| Compound | Space group | System | Method | Result | measured |
|---|---|---|---|---|---|
| monoclinic Ge3N8Si3 | Cc | under biaxial strain of +2% in the (001) plane | PBEsol | E_strain 11.30 meV per atom; ⟨σ∥⟩ (tension positive) 7.943 GPa | - |
| HfI2P2Zr | - | free-standing 2D crystal | PBEsol | calculated energy gap 1.66 eV | - |
| tetragonal O6PbSrTi2 | P4/mmm | - | PBE | formation energy from the elements -2.73 eV atom⁻¹ | - |
| Ni | - | - | PBE | D(E) averaged from about 0.2 eV below to about 0.2 eV above EF 1.695 states/eV per atom; average Fermi velocity 2.758 10⁵ m/s; spin polarization around the Fermi energy -79.49 %; isotropic shear modulus μ (Hill approximation) 93.83 GPa; E_VRH 242.9 GPa; C11 274.3 GPa | shear modulus 76 GPa (electroformed), Young's modulus 207 GPa (fcc, average), C11 248.1 GPa (single crystal, 300 K) |